β-Hg(IO3)2: theory against experiment

Volume
- calculated, HSE06+D3: 15.86 Å³/atom
- calculated, r2SCAN+D4: 15.65 Å³/atom
- calculated, r2SCAN: 16.13 Å³/atom
- calculated, r2SCAN+rVV10: 15.47 Å³/atom
- expt.: 15.78 Å³/atom (diffraction)
- expt.: 15.72 Å³/atom (diffraction)